Computed values

compound & space group & method & remark & result & observed \\
\hline
beta-VLi3O4 & - & HSE06 & - & calculated least direct gap 5.81 eV & optical gap = 3.87 eV (single crystal, UV-visible transmission edge) \\
CaFe2O4-type Gd2BaO4 & - & HSE06 & - & calculated least direct gap 4.68 eV; calculated band gap with spin-orbit coupling 4.66 eV & - \\
SnRb8O6 & P63cm & HSE06 & - & calculated least direct gap 2.53 eV & - \\
ErAgTe2 & P3m1 & HSE06 & 4f levels left out & calculated least direct gap 2.48 eV & - \\
In3CdAsTe4 & P1 & HSE06 & - & calculated least direct gap 1.35 eV & - \\
TlTeI3 & P1 & HSE06 & - & calculated least direct gap 2.39 eV; density 5.13 g/cm³; energy above competing phases 32 meV/atom & - \\
HfHg3S2Cl6 & P21/c & HSE06 & - & calculated least direct gap 4.07 eV & - \\
SrCs2P2O7 & C2/c & HSE06 & - & calculated least direct gap 6.87 eV & - \\
NbSr5N5 & Pbcm & HSE06 & - & calculated least direct gap 2.10 eV & - \\
FeAsSe & P21/c & HSE06 & - & calculated least direct gap 1.33 eV & band gap = 0.6 eV (Arrhenius slope of resistivity) \\
double perovskite NbScCa2O6 & - & HSE06 & - & calculated least direct gap 4.91 eV; calculated band gap with spin-orbit coupling 4.89 eV & - \\
K2BeO2 & P21/c & HSE06 & - & calculated least direct gap 4.79 eV & - \\
wolframite TaInO4 & P2/c & r2SCANh & - & calculated least direct gap 5.37 eV; calculated band gap with spin-orbit coupling 5.17 eV; density 8.30 g/cm³; energy above competing phases -64 meV/atom & - \\
CaGaTiP3O12 & R3c & r2SCAN+U & - & calculated least direct gap 3.04 eV & - \\
Cd5TeS4 & I-4m2 & HSE06+D3 & - & calculated least direct gap 1.49 eV; calculated band gap with spin-orbit coupling 1.27 eV; density 5.20 g/cm³; energy above competing phases 21 meV/atom & CdS0.8Te0.2 (alloy, wurtzite, P63mc): optical gap = 2.0 eV (film, direct allowed transition, optical transmission) \\
Na2Ba3(CN2)4 & P21/c & HSE06 & - & calculated least direct gap 4.56 eV; calculated band gap with spin-orbit coupling 4.56 eV & - \\
delafossite CuGaO2 & R-3m & HSE06 & - & calculated least direct gap 3.88 eV & CuGaO2 (Pna21): band gap = 1.47 eV (powder, diffuse reflectance absorption edge) \\
double perovskite MnMgLa2O6 & - & r2SCAN+U & - & calculated least direct gap 2.96 eV & - \\
mullite-type Al5O9B & - & HSE06 & - & calculated least direct gap 6.84 eV; density 2.94 g/cm³; energy above competing phases -12 meV/atom & density = 2.92 g/cm³ (ceramic, 99% dense) \\
wurtzite CdSe & P63mc & HSE06 & - & calculated least direct gap 1.58 eV & band gap = 1.74 eV (α, 298 K) \\
Au3Y3Sb4 & I-43d & r2SCAN0 & - & calculated least direct gap 1.78 eV; calculated band gap with spin-orbit coupling 1.58 eV; density 9.30 g/cm³; energy above competing phases -60 meV/atom & density = 9.35 g/cm³ (directly measured density) \\
Mo4Gd2O15 & P-1 & r2SCAN+U & - & calculated least direct gap 2.93 eV; calculated band gap with spin-orbit coupling 2.89 eV & - \\
SnBaK2Te4 & I-42m & HSE06 & - & calculated least direct gap 1.64 eV & - \\
In4GeSe4 & Pa-3 & HSE06 & - & calculated least direct gap 1.47 eV & - \\
Ta2ZnSr3O9 & P-3m1 & HSE06 & - & calculated least direct gap 5.29 eV & - \\
zinc-blende CuBr & - & r2SCAN+rVV10 & - & calculated least direct gap 0.88 eV & band gap = 2.94 eV (298 K) \\
alpha-P4S4 & C2/c & HSE06 & - & calculated least direct gap 2.98 eV & - \\
PbLi2SiS4 & I-42m & HSE06 & - & calculated least direct gap 3.10 eV & band gap = 2.51 eV (tetragonal) \\
Ir2YO6 & P-31m & HSE06 & - & calculated least direct gap 0.89 eV & - \\
ZnBa2S3 & Pnma & r2SCAN+rVV10 & - & calculated least direct gap 2.28 eV & band gap = 3.18 eV (powder, optical absorption spectrum) \\
CdAlSbS & R3m & HSE06 & - & calculated least direct gap 1.05 eV & - \\
ZnBaO2 & P3121 & r2SCAN0 & - & calculated least direct gap 5.02 eV; density 5.87 g/cm³; energy above competing phases -12 meV/atom & - \\